## PbSnSeTe (space group R3m)
DFT (PBE) results
length of lattice vector a: 4.454 Å
cell parameter along the c axis: 21.92 Å
mass density: 7.043 g/cm³
average nearest-neighbor distance: 3.090 Å
minimum nearest-neighbour distance: 3.056 Å

## InGa2Sb2As (space group P3m1)
DFT (PBE) results
density of electronic states g(E) within roughly 0.2 eV on either side of the Fermi level: 0.070 states/eV per atom

## CoNiSi4 (space group R-3m), As substituting for Si (4-fold site), 1 in 16
DFT (PBEsol) results
length of lattice vector a: 3.791 Å
cell parameter along the c axis: 18.61 Å
average bond length at the dopant site (4 nearest neighbors): 2.355 Å
per-atom volume change ΔV/V0: 1.698 %

## RuAl2 (space group P4/mmm), Sn substituting for Al, 1 in 16
DFT (PBEsol) results
density of electronic states g(E) within roughly 0.4 eV on either side of the Fermi level: 0.380 states/eV per atom

## tetragonal SnTiSr2O6 (100) (space group #87), 8.4 Å thick
PET-OMat-S+D3(BJ) (machine-learned potential) results
surface energy γ: 1.30 J/m²

## rhombohedral NiClI (space group #160), freestanding sheet, 2 monolayers
optB88-vdW results
magnetic moment per atom: 0.65 μ_B/atom

## low cristobalite (SiO2)
DFT (PBEsol) results
length of lattice vector a: 5.046 Å
cell parameter along the c axis: 7.038 Å
observed: a = 4.972, c = 6.922 Å (α-cristobalite)

## hexagonal SnGe (10-10) (space group #186), hydrogen-terminated film, 11.1 Å thick
DFT-LDA results
IP: 4.47 eV

## PbCl2-type SrF2 (001), 11.1 Å thick
DFT (PBEsol) results
average nearest-neighbor distance: 2.408 Å
film thickness (nucleus to nucleus): 9.777 Å
minimum nearest-neighbour distance: 2.374 Å

## monoclinic PtSnS2Se2 (space group #6)
HSE06@PBE results
theoretical band gap: 0.76 eV

## tetragonal InScN2 (110) (space group #123), 4.6 Å thick
DFT (PBEsol) results
remark: doubtful: the gap is so narrow that the bands may be crossed or inverted
theoretical Eg^dir: 0.559 eV

## rhombohedral Cu3AgO2 (0001) (space group #166), 12.5 Å thick
DFT-LDA results
E_vac − E_CBM: 5.07 eV

## trigonal AlGa2As3 (space group #156), substitutional silicon on the gallium site (site 1 of 2), 1 of 8 replaced
MACE-MPA-0 (machine-learned potential) results
ΔE_sub: 0.81 eV

## Rh, (111)-oriented slab, thickness t ≈ 11 Å
SCAN results
density of electronic states g(E) within roughly 0.2 eV on either side of the Fermi level: 1.433 states/eV per atom

## triclinic Sc8P3I3 (space group #2), substitutional tellurium on the iodine site (site 1 of 2), 1 of 6 replaced
DFT (PBE) results
density of electronic states g(E) within roughly 0.4 eV on either side of the Fermi level: 0.780 states/eV per atom

## orthorhombic Al2GaN3 (space group #44)
HSE06@PBE results
theoretical Eg^dir: 4.589 eV
observed: Al2GaN3 (alloy, P63mc): band gap 4.87 eV (film, optical transmittance and reflectance)

## τ-Ni23B6, neutral vacant boron site, 29-atom simulation cell
DFT (PBE) results
remark: doubtful
density of electronic states g(E) within roughly 0.4 eV on either side of the Fermi level: 1.187 states/eV per atom
electron spin polarization in an energy window around EF: -24.10 %
net magnetic moment of the simulation cell (spin only): 3.748 μB

## rhombohedral MgGeSSe (space group #160), neutral vacant germanium site, 28-atom simulation cell
DFT (PBE) results
average outward movement of the atoms coordinating the defect site: 0.067 Å
largest displacement magnitude among host-lattice atoms: 0.153 Å

## zinc-blende GaP (space group F-43m), (110) surface, 5.8 Å film
PBE+D3(BJ) results
IP: 5.36 eV
observed: ionisation energy 6.01 eV ((110) face)

## monoclinic ReNaO4 (space group #15), neutral interstitial hydrogen atom, pure-element reservoirs, 24-atom supercell
DFT (PBE) results
remark: doubtful: it includes the strain energy of another functional's geometry
E_f: 1.20 eV

## rhombohedral ScSbSeTe2 (space group #160), neutral tellurium self-interstitial, pure-element reservoirs, 35-atom supercell
DFT-LDA results
remark: doubtful: it includes the strain energy of another functional's geometry
E_f: 2.20 eV

## cubic InY3P4 (space group #221), neutral yttrium-on-indium antisite, pure-element reservoirs, 32-atom supercell
DFT (PBEsol) results
E_f: -3.64 eV

## trigonal Al2CdPt (space group #164)
PET-OMAD-S (machine-learned potential) results
formation energy per atom: -0.41 eV/atom

## trigonal Ga2TeSe (space group #156), freestanding sheet, 3 monolayers
HSE06@PBE results
theoretical band gap: 1.15 eV
observed: GaTe0.5Se0.5 (alloy, monoclinic, C2/m): band gap 1.8 eV (nanostructure, photoluminescence)

## monoclinic Ga5InAs6 (space group #8)
DFT (PBEsol) results
minimum nearest-neighbour distance: 2.450 Å

## pyrite-type PdS2 (space group #205), substitutional chlorine on the sulfur site, 1 of 16 replaced
RPBE results
density of electronic states g(E) within roughly 0.4 eV on either side of the Fermi level: 0.595 states/eV per atom

## chalcopyrite SnCdAs2
PET-OMat-S (machine-learned potential) results
atomic volume: 29.6 Å³ per atom

## tetragonal AgTi (space group #129)
DFT (PBE) results
remark: doubtful: it includes the strain energy of another functional's geometry
formation energy per atom: -0.02 eV/atom
observed: formation enthalpy -3.199 kJ/mol (powder, direct synthesis calorimetry)

## trigonal Sn6Cu2Au3Co (10-10) (space group #164), 3.6 Å thick
r2SCAN meta-GGA results
work function φ: 4.56 eV

## fergusonite NbYO4 (space group #15), neutral vacant oxygen site (3-fold site), pure-element reservoirs, 24-atom supercell
MACE-MPA-0+D3(BJ) (machine-learned potential) results
E_f: 5.89 eV

## trigonal GaInSb2 (space group #156), substitutional sulfur on the antimony site (next to 3 Ga and 1 In), 1 of 18 replaced
r2SCAN meta-GGA results
length of lattice vector a: 4.473 Å
cell parameter along the c axis: 7.337 Å
average bond length at the dopant site (4 nearest neighbors): 2.615 Å
per-atom volume change ΔV/V0: -0.941 %

## orthorhombic AlIn2P2Sb (space group #44)
DFT (PBE) results
theoretical Eg^dir: 0.167 eV